First-principles data

Crystal  Symmetry  System  Theory  Bulk modulus [GPa]  expt.
face-centered cubic Al  -  -  PET-OMAD-S (machine-learned potential)  82  bulk modulus = 70 GPa (approximate)
Nb$_{2}$S$_{5}$ (niobium sulfide)  I4/mmm  -  MACE-MPA-0 (machine-learned potential)  49  -
wurtzite BP  P6$_{3}$mc  -  PET-OMat-S (machine-learned potential)  157  BP (zinc blende, F-43m): bulk modulus = 174 GPa (powder, 300 K, XRD in diamond anvil cell)
B2 ZrRh  -  -  MACE-MPA-0 (machine-learned potential)  160  -
ordered Sc$_{0.25}$In$_{0.25}$Al$_{0.5}$N  P3m1  -  DFT (PBE)  155  -
L12 Ag3Au  Pm-3m  on the lattice of Ag3In  SevenNet-l3i5 (machine-learned potential)  76  -
WSe$_{3}$ (tungsten selenide)  P6/mmm  -  DFT (PBE)  57  -
Hf$_{7}$NbC$_{4}$ (hafnium niobium carbide)  R3m  -  SevenNet-l3i5 (machine-learned potential)  137  -